First-principles data

β-Al₂TiO₅ in Cmcm, orthorhombic, B substitutional on Al (BAl), 1 in 12 by r2SCAN+rVV10 -> substitutional energy 3.3 eV
Zr3O in P6322 by AM05 -> density of states N(E) averaged over approximately EF ± 0.4 eV 0.707 states/eV per atom
monoclinic Mg₂Sn₃O₈ in C2/m, monoclinic by HSE12s -> computed band-gap energy 4.5 eV
BaCaGa in P4/nmm, neutral O interstitial, 24-atom cell by DFT-r2SCAN -> density of states N(E) averaged over approximately EF ± 0.4 eV 1.145 states/eV per atom
ScHfZr6 in P-6m2, neutral Zr interstitial, 24-atom cell, from the pure elements by DFT (LDA) (remark: doubtful: it includes the strain energy of another functional's geometry) -> defect formation enthalpy ΔHf 1.6 eV
orthorhombic GaTaO₄ in Pnc2, orthorhombic, (0 1 0)-oriented surface, 11.6 Å film by DFT-PBEsol -> VBM depth below vacuum 8.0 eV
cubic ZrPtIn in F4̄3m, cubic by DFT-HSE06 -> density of states N(E) averaged over approximately EF ± 0.4 eV 1.145 states/eV per atom
tetragonal Hf₅Te₄ in I4/m, tetragonal, Re substitutional on Hf (ReHf) (12-fold site), 1 in 15 by DFT-HSE06 -> density of states N(E) averaged over approximately EF ± 0.4 eV 0.435 states/eV per atom
M-type GdTaO4 in C2/c, (110) surface, 4.8 Å film by PBEsol+SOC -> conduction band minimum below the vacuum level 2.5 eV
tetragonal PdAu₂In in I4̄m2, tetragonal, (1 0 0)-oriented surface, 4.1 Å film by DFT-PBEsol -> workfunction 4.8 eV
tetragonal Mg₃RhAg₂ in P4/mmm, tetragonal, Au substitutional on Mg (AuMg) (13-fold site), 1 in 12 by DFT-PBEsol -> substitutional energy 0.6 eV
Pb2CdSn2S5 in R-3m, (11-20) surface, 6.1 Å film by DFT-HSE06 -> conduction band minimum below the vacuum level 4.4 eV
monoclinic SnPb₄Se₅S in C2/m, monoclinic by DFT-HSE06 -> density of states N(E) averaged over approximately EF ± 0.4 eV 0.199 states/eV per atom
tetragonal KMnTe₂ in I4̄m2, tetragonal by TM -> net spin moment 1.0 μB per atom
tetragonal ordered Sr₀.₇₅Ca₀.₂₅S in P4/mmm, tetragonal, (1 1 0)-oriented surface, 8.8 Å film by MACE-MPA-0 (machine-learned potential) -> E_surf 0.4 J m⁻²
orthorhombic Ti₃MoGa₂ in Cmmm, orthorhombic by SevenNet-0 (machine-learned potential) -> cell volume per atom 16 Å3/atom
orthorhombic RbC in Pnma, orthorhombic by DFT-HSE06 -> lattice parameter a 9.372 Å, b 4.766 Å, length of lattice vector c 9.804 Å [measured: a = 9.048, b = 4.837, c = 9.932 Å (powder, on the paper's own axes)]
tetragonal BaPtGa in P4/nmm, tetragonal, (1 0 0)-oriented surface, 11.6 Å film by r2SCAN+SOC -> workfunction 2.7 eV
monoclinic ScCuSSe in C2/m, monoclinic, (0 0 1)-oriented surface, 11.7 Å film by DFT-r2SCAN -> VBM depth below vacuum 4.9 eV
rhombohedral BeZn₄S₅ in R3m, rhombohedral by DFT-r2SCAN -> computed band-gap energy 3.1 eV
tetragonal HfTaGe in I4/mmm, tetragonal by DFT-PBEsol -> K0 169 GPa
tetragonal La₂Pd₃Ga₄Sn in P4̄m2, tetragonal by DFT-r2SCAN -> lattice parameter a 4.362 Å, length of lattice vector c 10.74 Å
alpha-KTe by DFT-r2SCAN -> lattice parameter a 9.565 Å, length of lattice vector c 6.538 Å [measured: a = 9.664, c = 6.478 Å (diffraction)]
Ti3CoS6 in R-3, (11-20) surface, 5.7 Å film by DFT-r2SCAN -> E_surf 0.7 J m⁻²